Calculations on trigonal Ti2Nb2VN5 in No. 156 with HISS yield a calculated E_gap of 0.00 eV. With DD-RSH-CAM, we obtain for tetragonal Mg3ZnO4 in No. 129 a calculated E_gap of 6.35 eV. Calculations on rhombohedral NaPSe2 in No. 166 with HSE06 yield a calculated E_gap of 0.94 eV. Calculations on monoclinic KHfO3 in No. 12 with PBEsol yield a calculated E_gap of 3.68 eV. With LDA, we obtain for monoclinic InGeGaTe3 in No. 5 a calculated E_gap of 0.00 eV. With HSE06, we obtain for monoclinic Sc2Al2GeO8 in No. 12 a calculated E_gap of 5.37 eV. With HSE06, we obtain for rhombohedral VW in No. 166 (4 + 4 superlattice) a calculated E_gap of 0.00 eV. Calculations on monoclinic TaWRu4Rh2 in No. 12 with HSE06 yield a calculated E_gap of 0.00 eV. With HSE06, we obtain for rhombohedral MgZn4S2Se3 in No. 160 a calculated E_gap of 2.62 eV. With HSE06, we obtain for rock-salt strontia in No. 225 (+1.6% biaxial strain in the (001) plane) a calculated E_gap of 4.67 eV. In experiments on unstrained SrO (NaCl type, Fm-3m), the band gap is 6.0 eV (approximate). Calculations on CdAlSbSe in R3m (-3% biaxial strain in the (0001) plane) with HSE06 yield a calculated E_gap of 1.11 eV. With r2SCAN0, we obtain for tetragonal silver aluminum diselenide (AgAlSe2) in No. 115 a calculated E_gap of 2.84 eV. Measurements on AgAlSe2 (I-42d) find a band gap of 2.7 eV (powder, diffuse reflectance). With HSEsol+SOC, we obtain for orthorhombic Nb3Ru in No. 71 a calculated E_gap of 0.00 eV. With HSE06, we obtain for tetragonal PoGa2S4 in No. 87 (+3.6% biaxial strain in the (001) plane, other dimensions held) a calculated E_gap of 2.61 eV. With r2SCANh, we obtain for orthorhombic GeSi7 in No. 35 a calculated E_gap of 0.81 eV. Calculations on tetragonal Ru2PdSi2 in No. 127 with HSE06 yield a calculated E_gap of 0.00 eV.